DFT results

rock-salt lead sulfide (space group Fm$\bar{3}$m, No. 225)
functional: PBE
mean atomic volume: 27.1 Å^3/atom
measured: volume = 26.15 Å³/atom (diffraction)

lead(II) oxide (PbO), free-standing 2D crystal, biaxial in-plane strain ε = +0.5%
functional: AM05
IP: 4.15 eV

AlFe$_3$C (space group Pm$\bar{3}$m, No. 221), with the lattice vectors of Ti$_3$AlC
functional: PBEsol
net spin moment: 1.30 μB per atom

Ge$_2$SbPTe$_5$ (space group P3m1, No. 156)
functional: rev-vdW-DF2
mean atomic volume: 28.1 Å^3/atom

Ge$_2$HfSnO$_6$ (space group I4mm, No. 107), pressurized to 6 GPa
functional: r2SCAN
a: 5.622 angstrom
length of lattice vector c: 8.153 angstrom
D$_{calc}$: 6.939 g/cc
avg. NN distance r$_{NN}$: 2.036 angstrom

Fe9PtPdNi (space group Amm2), -1.5% biaxial strain in the (100) plane
functional: PBEsol
mean atomic volume: 11.8 Å^3/atom

Zr$_3$Pb$_2$SrO$_9$ (space group Amm2, No. 38), with the lattice vectors of CaPb$_2$Zr$_3$O$_9$
functional: mBJ
calculated bandgap: 4.44 eV

Ga$_3$LaB$_4$O$_{12}$ (space group R32, No. 155)
functional: SevenNet-l3i5 (machine-learned potential)
ΔH$_f$: -2.37 eV atom⁻¹

L21 CrCo$_2$Si
functional: r2SCAN
mean atomic volume: 10.9 Å^3/atom

HfZrP2F2, sheet
functional: PBEsol
avg. NN distance r$_{NN}$: 2.306 angstrom
vertical height h between the lowest and highest atoms: 2.877 angstrom
a: 3.449 angstrom
unit-cell edge length b: 6.500 angstrom
mean distance between the fluorine site and the 3 closest atoms: 2.362 angstrom

Cr$_8$CoMg$_3$O$_{16}$ (space group Cm, No. 8)
functional: PBE+U
ΔH$_f$: -2.51 eV atom⁻¹

CeGeO4 (space group I41/a)
functional: PBEsol
ΔH$_f$: -2.62 eV atom⁻¹

ZnMo$_3$Ta$_3$Ge (space group R3, No. 146), +2.4% strain applied along the [0001] axis
functional: PBE
mean atomic volume: 16.3 Å^3/atom

InBa$_2$SbSe$_5$ (space group Cmc2$_1$, No. 36), (001)-plane biaxial strain: -1.5%
functional: HSE06@PBE
calculated smallest direct gap: 2.073 eV

CrMoB$_8$ (space group C2/m, No. 12)
functional: PW91
density of states N(E) averaged over approximately E$_F$ ± 0.2 eV: 0.108 states/eV per atom

NbVS$_4$, free-standing 2D crystal, uniaxial ε = +2% along the shortest lattice translation
functional: PBE
WF: 5.94 eV

ordered GaAs$_{0.5}$Sb$_{0.5}$ (space group P$\bar{4}$m2, No. 115), pressurized to 1 GPa
functional: PBE
(V − V$_0$)/V$_0$: -1.650 %

YFeSi (space group P4/nmm)
functional: PBEsol
D$_{calc}$: 5.583 g/cc
avg. NN distance r$_{NN}$: 2.487 angstrom
a: 3.992 angstrom
length of lattice vector c: 6.451 angstrom
mean distance between the iron site and the 4 closest atoms: 2.304 angstrom
measured: c = 6.8 Å (powder)

ordered Hf$_{0.25}$Ti$_{0.75}$O$_2$ (space group Immm, No. 71), +2% strain applied along the [010] axis
functional: MACE-MPA-0+D3(BJ) (machine-learned potential)
mean atomic volume: 11.2 Å^3/atom

Sn$_2$BiLiO$_6$ (space group R3, No. 146), pressurized to 8 GPa
functional: PBEsol
hole effective mass (harmonic mean over directions): 1.547 m0

hP12-tungsten diboride (space group P6$_3$/mmc, No. 194), (10$\bar{1}$0)-plane biaxial strain: -0.8%
functional: PBE
mean atomic volume: 9.1 Å^3/atom
measured: unstrained WB2 (P63/mmc): volume = 8.91 Å³/atom (diffraction)

VFeSr$_2$O$_6$ (space group P4/mmm, No. 123)
functional: PET-OMat-S (machine-learned potential)
softest optical mode frequency at q = 0 (negative if unstable): -271.7 cm-1

SiO2 (space group Ima2)
functional: non-SCC DFTB (tight binding)
mean atomic volume: 16.8 Å^3/atom
measured: SiO2 (P3221): volume = 12.55 Å³/atom (diffraction)

CoRuMoNb (space group Pmmm, No. 47), (100)-plane biaxial strain: +1%
functional: PET-OMat-S (machine-learned potential)
mean atomic volume: 14.6 Å^3/atom

rock-salt zirconium nitride (space group Fm$\bar{3}$m, No. 225)
functional: r2SCAN+rVV10
mean atomic volume: 12.0 Å^3/atom
measured: volume = 11.99 Å³/atom (diffraction)

AlMg (space group Fd$\bar{3}$m, No. 227)
functional: MACE-MPA-0 (machine-learned potential)
mean atomic volume: 19.5 Å^3/atom

sulfur (S) (space group P3$_2$21, No. 154), (0001) plane strained biaxially by +1.5%, remaining dimensions unchanged
functional: HSE06@PBE
calculated smallest direct gap: 3.179 eV

Si (space group I-43m), +2.4% uniaxial strain along [001]
functional: LDA
mean atomic volume: 21.9 Å^3/atom
measured: unstrained Si (Fd-3m): volume = 20.02 Å³/atom (298 K, diffraction)

Bi2OTe2 (space group P4/nmm)
functional: PBE+D3(BJ)
ΔH$_f$: -0.51 eV atom⁻¹

AlB$_5$N$_6$ (space group R32, No. 155)
functional: PBE+D3(BJ)
hole effective mass (harmonic mean over directions): 1.009 m0

MgHg2S3 (space group P3m1)
functional: WC
calculated smallest direct gap: 0.190 eV

hexagonal Laves phase Cr$_2$Hf
functional: BLYP
calculated bandgap: 0.00 eV